Simulation summary

formula; space group; case; measured; method; result
K2HfS3; C2/m; -; -; G₀W₀@r2SCAN; calculated E_g,dir − E_g (G0W0, no excitonic effects) 0.09 eV
Ca₂YN₂; R3̄m; -; -; r2SCAN; magnetization M 0.00 μB per atom
indium(I) chloride; Cmcm; gap: HSE06, wavelength: 450, thickness: 500; -; r2SCAN+rVV10 with independent particles and HSE06's gap; "polarization anisotropy of the absorption onset 0.95 eV; absorption coefficient at 450 nm 10.93 per μm; maximum theoretical power conversion efficiency (PCE) of a solar absorber layer 500 nm thick 20.5 %; independent-particle electronic dielectric constant 6.40"
Eu2CdPb; Fm-3m; -; -; r2SCAN; "maximum magnetic moment on an individual atom 6.90 μ_B; magnetic polarization J 1.33 T; absolute value of the spin polarization at E_F 68 %; energetic preference for ferromagnetism over the lowest-lying alternative ordering 3 meV per magnetic atom"
VSe₄; C2/c; -; -; r2SCAN+rVV10; E_f -0.49 eV/atom
potassium tetrachlorozincate; P2₁; -; -; PBE; "volumetric mass density 2.18 g/cm³; decomposition energy ΔE_d (compound minus competing phases) -23 meV per atom; atomisation energy per atom 2.92 eV/atom"
AgWF₇; R3; -; -; r2SCAN+rVV10; "volumetric mass density 6.38 g/cm³; decomposition energy ΔE_d (compound minus competing phases) -10 meV per atom; atomisation energy per atom 4.50 eV/atom"
LiSrBi; Pnma; -; -; HSE06; calculated E_g^dir 1.04 eV
Na₂H₂S₃O₁₀F₂; P2/c; -; -; DD-r2SCANH; minimum direct energy gap less the fundamental gap with the dielectric-dependent hybrid DD-r²SCANH 0.27 eV
NiFeOF₃; C2/m; -; -; r2SCAN; calculated energy band gap 1.10 eV
K2S; Fm-3m; -; -; HSE06; calculated E_g^dir 3.57 eV
LiBe(SO₄)F; C222₁; -; -; HSE06; cell volume per atom 11.8 Å³ per atom
CsTaS₃; P6₃/mmc; -; -; r2SCAN+rVV10; "volumetric mass density 5.04 g/cm³; decomposition energy ΔE_d (compound minus competing phases) 35 meV per atom; atomisation energy per atom 5.01 eV/atom; density of states at the Fermi energy 0.24 per eV per atom"
Li3TaSe4; P-43m; -; -; PBE; E_f -1.05 eV/atom
RbFe₂O₄; P6₃22; -; -; r2SCAN; cell volume per atom 17.0 Å³ per atom
Eu₃(OH)F₅; Cm; -; -; r2SCAN; "volumetric mass density 6.28 g/cm³; decomposition energy ΔE_d (compound minus competing phases) 86 meV per atom; atomisation energy per atom 5.12 eV/atom; density of states at the Fermi energy 0.08 per eV per atom"
Rb₂AgFeF₆; Fm3̄m; -; -; PBE; cell volume per atom 17.2 Å³ per atom
lithium aluminum disulfide; I4̄2d; -; -; r2SCANh; "calculated E_g^dir 4.42 eV; volumetric mass density 2.02 g/cm³; decomposition energy ΔE_d (compound minus competing phases) 54 meV per atom"
cesium tribromide; I4/mcm; -; CsBr3 (Pnma): formation enthalpy = -1.121 eV/atom (298.15 K, National Bureau of Standards evaluation of measurements); r2SCAN+rVV10; E_f -1.08 eV/atom
Ni₄TeO₈; C2/m; -; -; r2SCAN; cell volume per atom 10.8 Å³ per atom
lead titanate; P4₁22; -; PbTiO3 (P4mm): density = 7.9 g/cm³ (single crystal); PBE; "volumetric mass density 7.82 g/cm³; decomposition energy ΔE_d (compound minus competing phases) 33 meV per atom; atomisation energy per atom 5.80 eV/atom"
FeSi-type rhenium monosilicide; -; -; volume = 13.61 Å³/atom (diffraction); r2SCAN; cell volume per atom 13.6 Å³ per atom
Sr₂Fe₃O₆Cl; P4̄2₁m; -; -; r2SCAN; "maximum magnetic moment on an individual atom 3.53 μ_B; magnetic polarization J 0.00 T; energetic preference for ferromagnetism over the lowest-lying alternative ordering -443 meV per magnetic atom"
Ta₃MoS₈; R3m; -; -; r2SCAN+rVV10; "maximum magnetic moment on an individual atom 0.23 μ_B; magnetic polarization J 0.05 T; absolute value of the spin polarization at E_F 49 %; energetic preference for ferromagnetism over the lowest-lying alternative ordering 10.3 meV per magnetic atom"
Li7N2F; Cmmm; -; -; r2SCANh; calculated energy band gap 3.21 eV
potassium tetrabromopalladate(II); C2/m; -; K2PdBr4 (P4/mmm): optical gap = 1.82 eV (single crystal, 8 K, optical absorption); HSE06; calculated energy band gap 2.75 eV
KThF₄; Pm; -; -; r2SCAN; magnetization M 0.00 μB per atom
BaLaCuFeO5; P4mm; -; -; r2SCAN+U; "maximum magnetic moment on an individual atom 3.68 μ_B; magnetic polarization J 0.00 T; energetic preference for ferromagnetism over the lowest-lying alternative ordering -118 meV per magnetic atom"
UIrGa5; P4/mmm; -; volume = 17.96 Å³/atom (diffraction); PBE; cell volume per atom 18.2 Å³ per atom
SrSO4; Cmcm; -; -; HSE06; calculated E_g^dir 8.15 eV
NiBrCl₂; P2/m; -; -; HSE06; calculated energy band gap 1.51 eV
RbTlPtO₂; Imm2; -; -; HSE06; cell volume per atom 18.7 Å³ per atom